Computed values

Within HSE06, Cs4MgCd5Te8 in I222 is found to have a calculated bandgap energy of 2.64 eV.
Within LDA against the same structure relaxed again, BiSI in P-3m1 (compare: structure) is found to have a relative energy ΔE_LDA with respect to the trial's reported lower-energy structure of 36 meV per atom.
Within r²SCAN, AlF3 in P-1 is found to have a formation energy of -3.84 eV atom⁻¹. Measurements on AlF3 (R-3c) find a formation enthalpy of -1504 kJ/mol, or -3.897 eV/atom (298 K).
Within r²SCAN, BaPd3Cu2 in P6/mmm is found to have a volume of 18.1 Å3/atom.
Within r²SCAN, the (20-21) surface plane of HfZr3N2 in P-3m1 is found to have a work function of 3.47 eV.
LuMgScTiO6 in R-3 was studied in r²SCAN, where its mass density equals 5.70 g/cc, its signed distance to the hull of all other phases (positive above) equals 83 meV per atom and its cohesive energy (E_coh) equals 6.65 eV atom⁻¹.
Sr5Cu12HgSi6Se24 in C2 was studied in r²SCAN, where its net magnetization equals 0.00 μB per atom.
Within HSE06, Cs2MgZrO4 in I-4 is found to have a calculated bandgap energy of 5.23 eV.
Within r²SCAN, the (10-12) surface of RaIr2P2 in P3221 is found to have an E_surf of 1.04 J m⁻².
Na2HgCl4 in Fd-3m was studied in r2SCAN+rVV10, where its volume equals 25.2 Å3/atom.
Within HSE06, as a correction to r2SCAN+rVV10, the (0 1 0) surface plane of Cd5Zn(SH)S5Cl in Cmc2_1 is found to have an ionization energy (HSE06) of 7.49 eV and a depth of the HSE06 conduction band edge below the vacuum level at the most stable surface of 5.07 eV.
Within r2SCAN+rVV10, SiTeS in P2_1/c is found to have a volume of 28.2 Å3/atom.
KZr2Se4 in P2_1/m was studied in r2SCAN+rVV10, where its volume equals 28.5 Å3/atom.
Within r2SCAN+U, CuFeO3 in Pnma is found to have an incompressibility of 175 GPa.
Within HSE06, MoSeS in P-3m1 is found to have a calculated bandgap energy of 1.22 eV. Measurements on MoSeS (P3m1) find an optical gap of 1.78 eV (film, 1 layer, 0 K, photoluminescence of the neutral exciton).
The (1 1 -1) surface plane of BaSi2O5 in P2_1/c was studied in r²SCAN, where its E_surf equals 0.87 J m⁻².
Within the RPA on parting layers (on PBEsol's orbitals, with r2SCAN+rVV10's spacing and relaxation), Na2Ge(OH)6 in R-3 is found to have an exfoliation energy per unit area at the RPA level of 16.5 meV/Å².
Within r2SCAN+rVV10, K2(SH)(SeH) in Pm is found to have an elastic shear modulus of 7 GPa and an elastic modulus (E) of 19 GPa.
Within HSE06, cubic Ba2CaWO6 is found to have a net magnetization of 0.00 μB per atom.
Within r²SCAN, BiSc2O2 in I4/mmm is found to have a volume of 17.1 Å3/atom.
The (0 1 0) surface plane of Hf2ZrAlN in Cmcm was studied in r²SCAN, where its work function equals 4.73 eV.
ZrCuSi2 in P4/nmm was studied in r²SCAN, where its mean specific surface energy of the Wulff polyhedron equals 1.64 J m⁻², its relative area of the most exposed facet family in the Wulff construction equals 40 %, its flatness of the Wulff construction equals 1, its elongation of the Wulff polyhedron equals 1.14, its particle sphericity from the Wulff construction equals 0.94 and its formation energy of a 5-nanometer particle equals -0.335 eV atom⁻¹.
The (1 1 0) surface plane of Nb6O in C2/m was studied in r²SCAN, where its E_surf equals 2.42 J m⁻².
La3B3N in C2/m was studied in r²SCAN (remark: the magnetic order is undecided), where its largest atomic magnetic moment equals 0.06 Bohr magnetons, its volume magnetization μ0M equals 0.04 T and its magnitude of the spin polarization at the Fermi level equals 30 %.
CaLaN3 in I4_1md was studied in r²SCAN, where its net magnetization equals 0.00 μB per atom.
SrCa3Cu4N4 in P-4m2 was studied in DD-r2SCANH with spin-orbit coupling, where its calculated bandgap energy equals 0.91 eV.
La4PdCu2Si3HCl in R3m was studied in r²SCAN (remark: the magnetic order is undecided), where its net magnetization equals 0.07 μB per atom.
HgMnTe3O12 in R-3 was studied in r2SCAN+U, where its calculated bandgap energy equals 1.63 eV.
Li2SrCdAs2 in P3m1 was studied in evGW0, where its calculated bandgap energy equals 1.22 eV.
Within r²SCAN, HgAl4O7 in C2/c is found to have an elastic shear modulus of 37 GPa and an elastic modulus (E) of 101 GPa.
Zn4B6O12Te in I-43m was studied in r²SCAN, where its elastic shear modulus equals 88 GPa and its elastic modulus (E) equals 228 GPa.
MgSc8(SH)6Se2S8 in C2 was studied in DD-r2SCANH with spin-orbit coupling, where its difference between the lowest direct and fundamental band gaps (E_dir − Eg) in DD-r2SCANH equals 0.00 eV.